Calculated properties

Q: What does GFN1-xTB (tight binding) give for tetragonal Al₄PAs₂Sb [I-42m]?
A: The compression modulus is 70 GPa.

Task: estimate the PBE result for cubic barium titanate.
Answer: compression modulus 162 GPa
When BaTiO3 (Pm-3m) is measured, the bulk modulus is 200 GPa (cubic perovskite).

Task: estimate the r2SCAN result for trigonal Ta₂NbP₃ [P-3m1].
Answer: compression modulus 184 GPa

Q: What does AM05 give for cubic YNi₃ [Pm-3m]?
A: The compression modulus is 133 GPa.

Task: estimate the MACE-MPA-0 (machine-learned potential) result for antifluorite magnesium germanide.
Answer: compression modulus 51 GPa
Experiment gives it a bulk modulus of 54.6 GPa (Voigt average from measured stiffnesses).

Task: estimate the PET-OMat-S (machine-learned potential) result for In7AlN7As [Pm].
Answer: compression modulus 107 GPa

Q: What does PBEsol give for zinc-blende SiGe [F-43m]?
A: The compression modulus is 81 GPa.

Q: What does PBE give for γ-CuBr [F-43m]?
A: The compression modulus is 43 GPa.
As measured, CuBr (F-43m) has a bulk modulus of 36.6 GPa (powder, high-pressure neutron diffraction).

Q: What does MACE-MPA-0 (machine-learned potential) give for trigonal Cd₄Be₂S₃Se₃ [P3m1]?
A: The compression modulus is 55 GPa.

Q: What does r2SCAN+rVV10 give for rock salt yttrium bismuthide [Fm-3m]?
A: The compression modulus is 61 GPa.

Q: What does PBE give for rock-salt TiN [Fm-3m]?
A: The compression modulus is 277 GPa.
In experiments on TiN (Fm-3m), the bulk modulus is 325 GPa (cubic).

Q: What does PET-OMat-S (machine-learned potential) give for orthorhombic Fe₂RuPd [Pmmm]?
A: The compression modulus is 120 GPa.

Q: What does GFN1-xTB (tight binding) give for tetragonal B₃SbP₄ [P-4m2]?
A: The compression modulus is 143 GPa.

Task: estimate the SevenNet-0 (machine-learned potential) result for orthorhombic WVO₄ [Pnc2].
Answer: compression modulus 169 GPa

Q: What does PET-MAD-S 1.6 (machine-learned potential) give for hexagonal chromium nitride [P-6m2]?
A: The compression modulus is 268 GPa.
Measurements on CrN (Pnma) find a bulk modulus of 243 GPa (zero-pressure modulus from compression).

Q: What does MACE-MPA-0+D3(BJ) (machine-learned potential) give for tetragonal Cs₂RbI₃ [I4/mmm]?
A: The compression modulus is 10 GPa.

Task: estimate the PBE result for double perovskite BYNO.
Answer: compression modulus 135 GPa

Task: estimate the PET-OMat-S (machine-learned potential) result for monoclinic ordered In₀.₈Al₀.₂Sb [Cm].
Answer: compression modulus 40 GPa

Task: estimate the PET-OMat-S (machine-learned potential) result for PtCo2NiSi4 [Pm].
Answer: compression modulus 179 GPa

Q: What does LDA give for rutile SnO2 [P42/mnm] (started as rutile)?
A: The compression modulus is 189 GPa.
When it is measured, the bulk modulus is 212.3 GPa (rutile).

Task: estimate the LDA result for rhombohedral ordered Sc₀.₅In₀.₅N [R-3m].
Answer: compression modulus 210 GPa

Task: estimate the PBE+D3(BJ) result for rock salt sodium chloride [Fm-3m].
Answer: compression modulus 28 GPa
In experiments on it, the bulk modulus is 26.6 GPa (4.2 K).

Task: estimate the PET-OMat-S (machine-learned potential) result for orthorhombic ordered Zr₀.₂₅Ti₀.₇₅Si [Cmc2₁].
Answer: compression modulus 142 GPa

Task: estimate the PBE+D3(BJ) result for monoclinic CaCdCl₄ [C2/m].
Answer: compression modulus 20 GPa

Task: estimate the PET-OMat-S (machine-learned potential) result for trigonal Hg₄S₂SeTe [P3m1].
Answer: compression modulus 41 GPa

Task: estimate the SevenNet-0 (machine-learned potential) result for B2 cobalt aluminide.
Answer: compression modulus 193 GPa
Experiment gives CoAl (Pm-3m) a bulk modulus of 162 GPa.

Q: What does PBE give for trigonal lithium aluminum disulfide [P3m1]?
A: The compression modulus is 39 GPa.

Q: What does PET-MAD-S 1.6 (machine-learned potential) give for B20 RuGe [P213]?
A: The compression modulus is 151 GPa.

Task: estimate the PBEsol result for GaAlN2 [P3m1].
Answer: compression modulus 196 GPa

Task: estimate the PET-MAD-S 1.6 (machine-learned potential) result for cubic NaCsGeBr₆ [F-43m].
Answer: compression modulus 15 GPa

Q: What does rev-vdW-DF2 give for B2 nickel monoaluminide?
A: The compression modulus is 164 GPa.
Measurements on it find a bulk modulus of 158 GPa.

Task: estimate the MACE-MPA-0 (machine-learned potential) result for cubic SrCaSn₂O₆ [Fm-3m].
Answer: compression modulus 146 GPa